* EuNb2O6 (space group P4/mmm), -2% uniaxial strain along [001]: SevenNet-0 (machine-learned potential) elastic strain energy 5.386 meV atom⁻¹, stress along the uniaxial loading direction (positive for tension) -6.278 GPa
* KScO2 (space group R-3m), -0.8% biaxial strain in the (0001) plane: MACE-MPA-0 (machine-learned potential) lowest zone-centre optic mode frequency (negative when imaginary) 115.3 cm^-1
* tetragonal AlSc₄N₅ (space group I4/mmm), -2% axial strain in the [100] direction: GGA-PBE elastic strain energy 5.615 meV atom⁻¹, stress along the uniaxial loading direction (positive for tension) -8.062 GPa
* trigonal Ga₂NSb (space group P3m1), lattice fixed to that of Ga₂NAs: LDA DOS within ~0.4 eV of EF 0.245 states/eV per atom
* AuCu3-type In₃Sc, biaxial ε∥ = +2%, (001) plane: LDA DOS within ~0.2 eV of EF 0.484 states/eV per atom, mean Fermi speed 5.904 10⁵ m/s, elastic strain energy 6.996 meV atom⁻¹, avg. in-plane stress (+ = tension) 2.490 GPa
* orthorhombic tridymite (SiO₂) (space group C222₁), under +2.25% shear between [001] and [010]: PBE0@PBE theoretical band gap 8.0 eV; vs measured: unstrained SiO2 (hexagonal, P3121): band gap = 8.9 eV (direct)
* Sb₂Br₂ClI₃, 2D sheet: PBEsol+D3 E_f -0.8 eV per atom
* rocksalt SnS (space group Fm3̄m): r2SCAN+rVV10 shear modulus (VRH average) 33.93 GPa, Young's modulus (Voigt–Reuss–Hill average) 86.03 GPa, total energy with respect to the Pnma structure 84.60 meV atom⁻¹, VRH Poisson's ratio 0.268, vL (polycrystal) 4.542 km/s, transverse sound velocity vt of the polycrystalline aggregate 2.558 km/s; vs measured: SnS (Pnma): shear modulus = 23.1 GPa (at room temperature, from the speeds of sound, on a sintered polycrystal), Young's modulus = 39.6 GPa (ultrasonic pulse echo), Poisson's ratio = 0.251 (polycrystal, 97% dense, ultrasonic longitudinal and transverse speeds), longitudinal speed of sound = 3715 m/s, or 3.715 km/s (ultrasonic pulse echo), transverse speed of sound = 1701 m/s, or 1.701 km/s (ultrasonic pulse echo)
* cubic Hg₄Te₃Se (space group P4̄3m): revTPSS volume per atom 34 Å^3/atom
* trigonal Zn₂HgCd₃Se₆ (space group P3m1): PET-MAD-S 1.6 (machine-learned potential) E_f -0.7 eV per atom
* trigonal MoCrN₂ (space group P3̄m1), lattice fixed to that of NbMoN₂: AM05 total magnetic moment per atom 0.0 μB per atom
* rhombohedral AlScN₂ (space group R3̄m), biaxial ε∥ = +1%, (112̄0) plane: PET-OMat-S (machine-learned potential) (remark: without LO-TO splitting) highest-frequency Γ mode without LO–TO splitting 656 cm^-1
* monoclinic AlInO₃ (space group C2/m), at 4 GPa: GGA-PBE lattice parameter a 12.86 Å, cell parameter along the b axis 3.177 Å, length of lattice vector c 5.933 Å, ρ 5.303 g cm⁻³, mean nearest-neighbour distance 1.844 Å, shortest center-to-vertex distance in the Al coordination polyhedron 1.756 Å
* tetragonal Al₂GaScN₄ (space group P4̄2m): PET-OMat-S (machine-learned potential) shear modulus (VRH average) 78.59 GPa, Young's modulus (Voigt–Reuss–Hill average) 203.6 GPa, elastic tensor component C11 233.1 GPa, elastic tensor component C12 128.5 GPa, elastic tensor component C13 133.2 GPa, elastic tensor component C33 237.2 GPa
* orthorhombic CdMgB₂C₂ (space group Pmm2): LDA DOS within ~0.2 eV of EF 0.170 states/eV per atom
* rhombohedral Al₃GaInAs₅ (space group R3m), biaxial ε∥ = +0.75%, (0001) plane: HSEsol theoretical minimum direct band gap 0.990 eV